Computed values

compound  space group  case  theory  remark  result  observed
monoclinic Al<sub>6</sub>P<sub>2</sub>As<sub>3</sub>Sb  Cm  +0.8% [001] uniaxial strain  PBE  -  longest distance from P to its first shell of neighbours 2.429 Å; mean transverse strain -0.149 %  -
cubic AlTiSc<sub>2</sub>O<sub>6</sub>  Fm-3m  -  SevenNet-0 (machine-learned potential)  -  energy of formation -2.86 eV per atom  -
MoRuSi  F-43m  -  PBEsol  without LO-TO splitting  top optical phonon 317 cm⁻¹  -
Mn3GaN  Pm-3m  spins ferromagnetic  PBE  -  volume 10.7 Å³ per atom  Mn3GaN (Pm-3m): volume 11.85 Å³/atom (diffraction)
monoclinic Sn<sub>2</sub>SiS<sub>4</sub>  P2<sub>1</sub>/c  +3% [010] uniaxial strain  LDA  doubtful  mean electron mass 0.81 electron masses  -
NiAs  Cmc21  -  PBEsol  -  lattice constant a 10.79 Å; lattice constant b 6.223 Å; lattice constant c 4.956 Å; density 8.002 g/cm³; mean distance to the nearest neighbour 2.386 Å; shortest distance from Ni to another atom 2.384 Å  a = 10.857, b = 6.268, c = 5.034 Å (diffraction, on the paper's own axes); NiAs (niccolite, P63/mmc): density 7.776 g/cm³ (298 K, X-ray diffraction)
RuIn3  P42/mnm  +1.2% biaxial strain in the (001) plane  MACE-MPA-0 (machine-learned potential)  -  energy relative to the unstrained cell 2.775 meV/atom; mean in-plane stress, positive in tension 1.623 GPa  -
orthorhombic Hg<sub>3</sub>S<sub>2</sub>Se  Imm2  -  revPBE+D3  -  volume 27.1 Å³ per atom  -
cubic dicesium sodium yttrium hexachloride  Fm-3m  -  optB88-vdW  doubtful  hole mass (harmonic mean over directions) 1.738 m_e  -
Mn2IrPd  C2/m  +2% biaxial strain in the (001) plane  PBEsol  -  lattice constant a 8.761 Å; lattice constant b 2.816 Å; lattice constant c 4.564 Å; density 12.34 g/cm³; mean distance to the nearest neighbour 2.631 Å; shortest distance from Ir to its first shell of neighbours 2.615 Å  -
tetragonal Au<sub>2</sub>Mn  I4/mmm  (001) plane strained biaxially by -3%  PBEsol  -  density of states within about 0.2 eV of the Fermi level 0.300 states/eV per atom; mean Fermi velocity 8.494 10⁵ m/s; spin polarisation near the Fermi level 1.13 %; largest spin moment on one atom 3.700 μB; energy relative to the unstrained cell 12.83 meV/atom; mean in-plane stress, positive in tension -3.997 GPa  unstrained Au2Mn (I4/mmm): ordered moment 3.6 μB (powder, for Mn, 0 K, neutron diffraction)
hexagonal gallium monosulfide  P6<sub>3</sub>/mmc  hexagonal wurtzite as starting point  PBE+D4  -  volume 21.2 Å³ per atom  -
Al4PSbAs2  I-4  -  PBEsol  -  lowest optical phonon at the zone centre (negative if imaginary) 87.43 cm⁻¹  -
NaSb  P4/mmm  +2% biaxial strain in the (001) plane, other dimensions held  PET-OMat-S (machine-learned potential)  -  energy relative to the unstrained cell 4.815 meV/atom; mean in-plane stress, positive in tension 1.460 GPa  -
rock-salt silver(I) chloride  -  (110) plane strained biaxially by -3%  PBEsol  -  volume 19.9 Å³ per atom  unstrained AgCl (Fm-3m): volume 21.33 Å³/atom (diffraction)
trigonal SnTiS<sub>3</sub>Se  P3m1  -  HSE06  -  calculated smallest direct gap 0.914 eV  -
LiGaO2  Pna21  -  PBEsol  -  shear modulus (Hill average) 46.66 GPa; Young's modulus (Hill average) 119.5 GPa; Poisson's ratio (Hill average) 0.280; longitudinal speed of sound in a polycrystal 6.038 km/s; transverse speed of sound in a polycrystal 3.338 km/s  transverse speed of sound 3500 m/s (orthorhombic, class 2mm, piezoelectrically stiffened shear mode v4D)
tetragonal NbTaTiC<sub>3</sub>  I4mm  -  SevenNet-l3i5 (machine-learned potential)  -  lowest optical phonon at the zone centre (negative if imaginary) 123.4 cm⁻¹  -
monoclinic NbTaO<sub>5</sub>  Pm  +1% [100] uniaxial strain  HSE06@PBE  -  calculated band gap 3.71 eV  -
hexagonal Pb<sub>2</sub>Mo  P6<sub>4</sub>22  -2.25% [1-100] uniaxial strain  PBE  -  energy relative to the unstrained cell 3.536 meV/atom; uniaxial stress, positive in tension -2.370 GPa  -
trigonal Zn<sub>2</sub>CdS<sub>2</sub>Te  P3m1  (11-20) plane strained biaxially by +1%  Stillinger-Weber (force field)  -  volume 24.4 Å³ per atom  -
WMo  Cmme  +1.6% biaxial strain in the (001) plane, other dimensions held  PBEsol  without LO-TO splitting  top optical phonon 244 cm⁻¹  -
trigonal Bi<sub>2</sub>Mg<sub>4</sub>O<sub>9</sub>  P-3c1  -  PBE  -  density 6.116 g/cm³; mean distance to the nearest neighbour 2.085 Å; lattice constant a 5.355 Å; lattice constant c 14.41 Å; mean distance from the Bi site to its 6 nearest neighbours 2.162 Å  -
indium(III) phosphide  -  (001) plane strained biaxially by +1%  GFN1-xTB (tight binding)  -  volume 26.9 Å³ per atom  unstrained InP (F-43m): volume 25.41 Å³/atom (diffraction)
tetragonal VTi<sub>3</sub>O<sub>8</sub>  P-4m2  +3% [001] uniaxial strain  PBE  -  net moment 0.08 μB per atom  -
tetragonal NbScSr<sub>2</sub>O<sub>6</sub>  I4/mmm  -  WC  doubtful: it includes the strain energy of another functional's geometry  energy relative to the Amm2 order -39.74 meV/atom  -
Li3SbS4  P-43m  -  PBEsol+D3(BJ)  -  volume 25.7 Å³ per atom  -
rhombohedral ordered Ga<sub>1.5</sub>Al<sub>0.5</sub>O<sub>3</sub>  R3  +0.75% [0001] uniaxial strain  PBEsol  -  static permittivity 13.9  -
monoclinic Ir<sub>5</sub>Ru  C2/m  under uniaxial strain of -3.6% in the [001] direction, other dimensions fixed  r²SCAN  -  density of states within about 0.2 eV of the Fermi level 0.767 states/eV per atom; energy relative to the unstrained cell 45.60 meV/atom; uniaxial stress, positive in tension -30.58 GPa  -
hexagonal Co<sub>3</sub>Ti<sub>3</sub>Ge<sub>2</sub>Si  P-6  -  PET-OMat-S (machine-learned potential)  -  lowest optical phonon at the zone centre (negative if imaginary) 45.41 cm⁻¹  -
SnSi4C5  R3m  at 9 GPa  PET-MAD-S 1.6 (machine-learned potential)  -  volume 11.0 Å³ per atom  -
trigonal ordered Ge<sub>0.2</sub>Si<sub>0.8</sub>C  P3m1  under biaxial strain of +1% in the (0001) plane, other dimensions fixed  GFN1-xTB (tight binding)  -  calculated smallest direct gap 2.922 eV  -